GaAl₂Sb₂As [Imm2]
functional: PBE+D3
calculated smallest direct gap: 0.543 eV

PbCdS₂ [P3m1]
functional: PBEsol
calculated smallest direct gap: 1.801 eV

Pb3SSe2 [C2/m], +2.4% biaxial strain in the (001) plane
functional: HSEsol
calculated smallest direct gap: 0.784 eV

zinc-blende GaAs
functional: GW (G0W0@PBE)
calculated smallest direct gap: 1.352 eV
observed: band gap = 1.42 eV (300 K, bulk)

OsSnO [Pmn2₁], +1.2% biaxial strain parallel to (001)
functional: PBEsol
calculated smallest direct gap: 0.383 eV

Pb₃ZrTi₂O₉ [Pmm2], ε_biax = +1% in the (001) plane, all other strains zero
functional: PBEsol
calculated smallest direct gap: 2.298 eV

WSnS4 [P-6m2], -1.2% biaxial strain in the (0001) plane
functional: HSE06
calculated smallest direct gap: 2.030 eV

CsCl-type CsI, at 3 GPa
functional: GW (G0W0@LDA)
calculated smallest direct gap: 5.816 eV
observed: CsI (Pm-3m) at ambient pressure: band gap = 6.2 eV

Li₈PtO₆ [R-3]
functional: PBEsol
calculated smallest direct gap: 2.184 eV

GaVO₄ [Cmmm]
functional: PBE
calculated smallest direct gap: 0.492 eV

W₄S₄Se₃Te [Pm]
functional: rev-vdW-DF2
calculated smallest direct gap: 1.144 eV

Sr₂TiSnO₆ [I4/m], -3% biaxial strain parallel to (100)
functional: optB88-vdW
calculated smallest direct gap: 3.043 eV